1. Ta2Nb3N5 (R-3m): r2SCAN+D3(BJ)-ATM electronic density of states near the Fermi level (within about 0.2 eV) 0.395 states/eV per atom
2. CSi3 (P-4m2, #115), +1.5% shear deformation between [100] and [001]: DFT (LDA) electronic density of states near the Fermi level (within about 0.2 eV) 0.143 states/eV per atom
3. ordered BaZr0.5Ti0.5Se3 (Pmm2, #25), 3 GPa: DFT (PBE) (remark: doubtful: the k-mesh, or the interpolation on it, may be too coarse) electronic density of states near the Fermi level (within about 0.2 eV) 0.120 states/eV per atom
4. MoGa4 (Immm, #71): WC electronic density of states near the Fermi level (within about 0.2 eV) 0.342 states/eV per atom
5. TiTaAg2 (P2/m, #10): DFT (PBE) electronic density of states near the Fermi level (within about 0.2 eV) 0.839 states/eV per atom, mean magnitude of the group velocity on the Fermi surface 3.828 10⁵ m/s
6. PtPd2NiGe4 (Pm, #6), (001) biaxial strain, ε∥ = +1%, ε⊥ = 0: DFT (PBE) electronic density of states near the Fermi level (within about 0.2 eV) 0.323 states/eV per atom, strain energy 2.848 meV atom⁻¹, mean in-plane normal stress in the tension-positive convention 2.747 GPa
7. Ag2PbSnS4 (C2/m): DFT (r2SCAN) electronic density of states near the Fermi level (within about 0.2 eV) 0.211 states/eV per atom
8. Sc2YN3 (P-3m1): DFT (LDA) electronic density of states near the Fermi level (within about 0.2 eV) 0.035 states/eV per atom
9. WO2 (Fm-3m), at 6 GPa: DFT (PBEsol) electronic density of states near the Fermi level (within about 0.2 eV) 1.369 states/eV per atom, mean magnitude of the group velocity on the Fermi surface 2.186 10⁵ m/s
10. ordered Ge0.5Si2Sn0.5C2 (P3m1, #156): GFN1-xTB (tight binding) electronic density of states near the Fermi level (within about 0.2 eV) 0.315 states/eV per atom
11. Mn6AlSn (P-6m2, #187): SCAN (remark: not the ground state) electronic density of states near the Fermi level (within about 0.2 eV) 0.668 states/eV per atom, spin polarization near the Fermi level -26.07 %, maximum spin magnetic moment on a single atom 3.194 μ_B
12. WSe3 (tungsten triselenide) (P4/nmm, #129): DFT (LDA) (remark: doubtful: it relaxed to a cell whose proportions differ from the given one's by over 8%) electronic density of states near the Fermi level (within about 0.2 eV) 0.332 states/eV per atom
13. WReSe4 (P-6m2): DFT (PBEsol) electronic density of states near the Fermi level (within about 0.2 eV) 0.568 states/eV per atom, spin polarization near the Fermi level 5.67 %, maximum spin magnetic moment on a single atom 0.176 μ_B
14. rhombohedral Bi (R-3m), at 4.5 GPa: r2SCAN+rVV10 (remark: doubtful) electronic density of states near the Fermi level (within about 0.2 eV) 0.046 states/eV per atom
15. MnRu (Pm-3m, #221): WC (remark: doubtful) electronic density of states near the Fermi level (within about 0.2 eV) 0.640 states/eV per atom, mean magnitude of the group velocity on the Fermi surface 4.962 10⁵ m/s
16. YZn (R-3m, #166): DFT (r2SCAN) electronic density of states near the Fermi level (within about 0.2 eV) 0.955 states/eV per atom, mean magnitude of the group velocity on the Fermi surface 4.378 10⁵ m/s, Hill-averaged shear modulus GH 24.68 GPa, Young's modulus E in the Hill approximation 64.47 GPa, energy relative to the CsCl-type phase 245.4 meV atom⁻¹, VRH Poisson's ratio 0.306
17. MoReSe4, 2D sheet, +0.5% in-plane biaxial strain: WC electronic density of states near the Fermi level (within about 0.2 eV) 0.422 states/eV per atom
18. MoSiC2 (R3m, #160): optB88-vdW electronic density of states near the Fermi level (within about 0.2 eV) 0.423 states/eV per atom, mean magnitude of the group velocity on the Fermi surface 3.019 10⁵ m/s
19. HfMoN2 (P-6m2): DFT (r2SCAN) electronic density of states near the Fermi level (within about 0.2 eV) 0.399 states/eV per atom
20. TaVS2Se2, 2D sheet, constrained to the TaNbS2Se2 lattice: DFT (PBEsol) (remark: doubtful) electronic density of states near the Fermi level (within about 0.2 eV) 0.500 states/eV per atom
21. Ba2FeTaO6 (barium iron tantalate) (P4/mmm, #123): DFT (PBEsol) (remark: not the ground state) electronic density of states near the Fermi level (within about 0.2 eV) 0.244 states/eV per atom, spin polarization near the Fermi level -49.99 %, maximum spin magnetic moment on a single atom 3.298 μ_B
22. TaWCo3Cu (R3m, #160): DFT (LDA) electronic density of states near the Fermi level (within about 0.2 eV) 1.319 states/eV per atom
23. NaCl-type gadolinium mononitride: DFT (PBEsol) electronic density of states near the Fermi level (within about 0.2 eV) 0.059 states/eV per atom, spin polarization near the Fermi level 72.40 %, maximum spin magnetic moment on a single atom 6.810 μ_B; vs expt.: GdN (Fm-3m): ordered moment 7 μB (film, 79.4 nm, for Gd, SQUID saturation magnetisation)
24. delta-TiCu, uniaxially strained by +3.6% along [100], zero transverse strain: DFT (PBEsol) electronic density of states near the Fermi level (within about 0.2 eV) 1.291 states/eV per atom, mean magnitude of the group velocity on the Fermi surface 3.713 10⁵ m/s, strain energy 6.881 meV atom⁻¹, uniaxial stress (tension positive) 4.493 GPa